Calculated properties

Si3CGe2 in P3m1 by DFT-PBEsol => formation energy per atom 0.34 eV atom⁻¹
low cristobalite (silicon dioxide) by revPBE (remark: doubtful: it includes the strain energy of another functional's geometry) => formation energy per atom -2.56 eV atom⁻¹ [expt.: formation enthalpy = -909.5 kJ/mol (α-cristobalite, 298 K)]
Li3PSe2S2 in Fmm2, no. 42 by PBE+D3(BJ) (remark: doubtful: it includes the strain energy of another functional's geometry) => formation energy per atom -0.89 eV atom⁻¹
Ba2Sr3Ta2Nb2O15 in P3m1, no. 156 by DFT-PBE (remark: doubtful: it includes the strain energy of another functional's geometry) => formation energy per atom -2.93 eV atom⁻¹
Na2LiSbO4 in P-6m2, no. 187 by DFT-PBEsol => formation energy per atom -1.32 eV atom⁻¹
Ta2NbN3 in P-6, no. 174 by DFT-PBEsol => formation energy per atom -1.37 eV atom⁻¹
SnGeSi4 in C222_1, no. 20 by TPSS (remark: doubtful: it includes the strain energy of another functional's geometry) => formation energy per atom 0.10 eV atom⁻¹
In5GaP5Sb in P3m1, no. 156 by PET-OMat-S (machine-learned potential) => formation energy per atom -0.19 eV atom⁻¹
Sc2Ge4TaNbO16 in C2, no. 5 by DFT-PBE (remark: doubtful: it includes the strain energy of another functional's geometry) => formation energy per atom -2.29 eV atom⁻¹
In2Ga2AsSb3 in Amm2, no. 38 by PBE+D3(BJ) => formation energy per atom -0.09 eV atom⁻¹
Ti2TaPd3Si3 in Amm2 by DFT-r2SCAN => formation energy per atom -0.76 eV atom⁻¹
SiSe2 in I-42d by DFT-r2SCAN (remark: doubtful: it includes the strain energy of another functional's geometry) => formation energy per atom -0.50 eV atom⁻¹ [expt.: SiSe2 (Ibam): formation enthalpy = -180 kJ/mol (298 K, thermochemical tables)]
CuCrS2 in R3m by DFT (LDA) (remark: doubtful: it includes the strain energy of another functional's geometry) => formation energy per atom -0.65 eV atom⁻¹
1T-palladium ditelluride by PET-MAD-S 1.6 (machine-learned potential) => formation energy per atom -0.35 eV atom⁻¹ [expt.: formation enthalpy = -75.75 kJ/mol (298.15 K, solution calorimetry)]
TaSnS4 in P2/m, no. 10 by DFT (LDA) => formation energy per atom -0.81 eV atom⁻¹
PbSi5Ge4C2 in Cm, no. 8 by rSCAN (remark: doubtful: it includes the strain energy of another functional's geometry) => formation energy per atom 0.33 eV atom⁻¹
CdZrNi2In in Cmmm, no. 65 by DFT-PBE (remark: doubtful: it includes the strain energy of another functional's geometry) => formation energy per atom -0.20 eV atom⁻¹
antifluorite lithia by DFT-PBEsol (remark: doubtful: it includes the strain energy of another functional's geometry) => formation energy per atom -1.88 eV atom⁻¹ [expt.: formation enthalpy = -590.8 kJ/mol]
CuPt-ordered InGaP2 in R3m by DFT-PBEsol (remark: doubtful: it includes the strain energy of another functional's geometry) => formation energy per atom -0.27 eV atom⁻¹
Pb2RuFeO6 in Fm-3m by DFT-PBE (remark: not the ground state) => formation energy per atom -1.05 eV atom⁻¹
Hf5TiC6 in C2/m, no. 12 by DFT-PBE (remark: doubtful: it includes the strain energy of another functional's geometry) => formation energy per atom -0.98 eV atom⁻¹
Cd2MgHgS2Te2 in Cm, no. 8 by r²SCAN+D4 (remark: doubtful: it includes the strain energy of another functional's geometry) => formation energy per atom -0.69 eV atom⁻¹
K2SeBr3Cl3 in R-3m, no. 166 by revPBE+D3 (remark: doubtful: it includes the strain energy of another functional's geometry) => formation energy per atom -1.30 eV atom⁻¹
TaSnS2Se2 in Pm by r²SCAN+rVV10 (remark: doubtful: it includes the strain energy of another functional's geometry) => formation energy per atom -0.77 eV atom⁻¹